HSE run on V2Au [C2/m, No. 12], ε_biax = +1% in the (100) plane finished: density of states within about 0.2 eV of the Fermi energy = 0.615 states/eV per atom, energy relative to the unstrained structure = 2.347 meV/atom, avg. in-plane stress (+ = tension) = 2.608 GPa
r2SCAN+SOC run on KMnBr6 [R-3] finished: density of states within about 0.2 eV of the Fermi energy = 0.997 states/eV per atom, largest local magnetic moment (spin contribution) = 3.224 μB, magnitude of the largest atomic orbital magnetic moment = 0.043 μB
GGA-PBEsol run on BeCdHgSe3 [P3m1, No. 156], ε_biax = +0.5% in the (0001) plane finished: atomic volume = 24.7 Å³ per atom
r2SCAN+rVV10 run on ilmenite-type MnGeO3 [R-3], -1.5% biaxial strain in the (0001) plane, other dimensions held finished: largest local magnetic moment (spin contribution) = 4.490 μB; vs measured: unstrained MnGeO3 (R-3): ordered moment = 4.6 μB (for Mn, 4.2 K, time-of-flight neutron powder diffraction)
GGA-PBEsol run on Pb7S6Te [R-3m, No. 166] finished: atomic volume = 26.6 Å³ per atom
GGA-PBEsol run on NiPd3Ge4 [Pm, No. 6] finished: E_f = -0.46 eV atom⁻¹
MACE-MPA-0 (machine-learned potential) run on YNbSe4 [C2/c, No. 15] finished: lowest q = 0 optical phonon frequency ν_opt (minus sign if imaginary) = -26.54 cm-1
GGA-PBEsol run on Sr3Al2O6 [I4/mmm, No. 139] (remark: without LO-TO splitting) finished: highest-frequency Γ mode without LO–TO splitting = 721 cm-1
r²SCAN run on V3Mn2ReCo3Pt3 [P-1, No. 2] (remark: doubtful) finished: atomic volume = 13.4 Å³ per atom
HSE06+BSE run on tetragonal CHN [I4mm, No. 107], 4 GPa finished: electron–hole binding energy of the lowest direct excitonic state = 2.804 eV, spectral position of the lowest-energy bright exciton = 6.004 eV, refractive index n at 589 nm with electron-hole interaction = 1.769
MACE-MPA-0 (machine-learned potential) run on LaNiSn2 [Cmcm, No. 63] finished: atomic volume = 23.9 Å³ per atom
GGA-PBEsol run on Pb2Hg2ZnTe5 [I-4m2, No. 119] finished: atomic volume = 37.5 Å³ per atom
HSE run on ZrPt3Se5Te3 [P3m1, No. 156] finished: density of states within about 0.4 eV of the Fermi energy = 0.211 states/eV per atom
GGA-PBEsol run on BaSrNiSbO6 [F-43m], -1% biaxial strain in the (001) plane finished: density of states within about 0.2 eV of the Fermi energy = 0.171 states/eV per atom, energy relative to the unstrained structure = 2.586 meV/atom, avg. in-plane stress (+ = tension) = -3.188 GPa
optB88-vdW run on Ti4InGeN2 [P-6m2] finished: density of states within about 0.2 eV of the Fermi energy = 0.573 states/eV per atom
PET-OMAD-S (machine-learned potential) run on ordered In0.6Sc0.4N [C2/m, No. 12], +1% [001] uniaxial strain finished: energy relative to the unstrained structure = 1.115 meV/atom, uniaxial tensile stress (negative in compression) = 3.001 GPa